Calculated properties

Ca12HgO13 (I4/m) by r2SCAN => density ρ 4.11 g/cm3, energy relative to competing phases 20 meV atom⁻¹, cohesive energy 5.40 eV per atom
CdAl2SiP4 (#82), (102) slab by r2SCAN+rVV10 => surface energy σ 1.0 J/m2
Ba2Sr3CaSi2O10 (#26) by HSE06 => calculated bandgap energy 5.4 eV
SrCa2O3 (#71) by HSE06 => calculated bandgap energy 5.1 eV
Mg3ZnBeTe5 (#1) by HSE06 => calculated smallest direct gap 3.19 eV
FeAs3 (#2) by r2SCAN => density ρ 6.56 g/cm3, cohesive energy 3.37 eV per atom, density of states at the Fermi energy 0.08 per eV per atom
Ta4CN3 (P-6m2) by r2SCAN => density ρ 14.77 g/cm3, energy relative to competing phases 106 meV atom⁻¹, cohesive energy 7.81 eV per atom, density of states at the Fermi energy 0.31 per eV per atom
SiSe2 (#142) by r2SCAN => V/N 28 Å3/atom; vs observed: SiSe2 (Ibam): volume = 28.25 Å³/atom (diffraction)
La32NTe23 (I-4), (001) surface by r2SCAN+rVV10 => surface energy σ 0.9 J/m2
Ba2CdZnTe4 (#121), (211) slab by r2SCAN+rVV10 => surface energy σ 0.5 J/m2
CaZnAsF (#166) by r2SCAN => enthalpy of formation -2.1 eV per atom
La4C9 (#220) by a learned potential, on slabs that it relaxed and DFT didn't => area-weighted surface energy of the Wulff shape (MLIP-relaxed slabs, no DFT relaxation) 1.14 J/m2, relative area of the predominant {hkl} family on the equilibrium crystal shape (ECS), from MLIP-optimized slabs without DFT reoptimization 41 %, equilibrium morphology flatness from MLFF-optimised slabs without DFT re-optimisation 1, Wulff shape elongation (MLIP-relaxed slabs, no DFT relaxation) 1, Wulff particle sphericity Ψ (surface slabs relaxed by a machine-learning force field, not DFT) 0.99
Zn4GeTe5 (#82), interstitial hydrogen atom by the study of a defect (r2SCAN+rVV10, against HSE06's band edges, with one trapped carrier's self-interaction removed) => defect formation enthalpy at mid-gap EF under the growth conditions most favourable to the defect 0.81 eV
Hf3TiO2N4 (#73) by r2SCAN => V/N 12 Å3/atom
kesterite Cu2ZnGeS4 by HSE06 with spin-orbit coupling => offset of the lowest direct bandgap above the fundamental bandgap (HSE06 hybrid functional with spin–orbit interaction) 0.00 eV, HSE06 energy gap without minus with spin-orbit interaction 0.00 eV
Ba2Bi2O5 (#55) by r2SCAN => calculated bandgap energy 1.3 eV
Au2Nb4N3 (#166) by revTPSS => V/N 13 Å3/atom
SrBe2P2 (#139) by HSE06 => enthalpy of formation -0.8 eV per atom
Hf2V3Re (P63/mmc), (21-30) surface by r2SCAN => WF 3.6 eV
white P (P-1) by r2SCAN+rVV10 => separation between the STH level and the top of the valence band 0.41 eV, hole self-trapping energy 0.01 eV
Zr4W3Re5 (#166) by PBEsol => enthalpy of formation -0.3 eV per atom
Fe6Sn23 (Fm-3m) by r2SCAN => largest atomic magnetic moment 2.50 μB, magnetisation μ0M 0.00 T, magnitude of the spin polarization at the Fermi level 0.00 %, energy change from FM to the most stable non-FM ordering -49 meV per magnetic atom
LiHfAl2 (#225), (311) slab by PBEsol (remark: perhaps lowered by a distortion) => surface energy σ 1.3 J/m2
Pd15CuBeBi7 (#1), compare: mixture by RPBE against the same mixture relaxed again => ΔE_RPBE vs. competing-phase mixture 58 meV atom⁻¹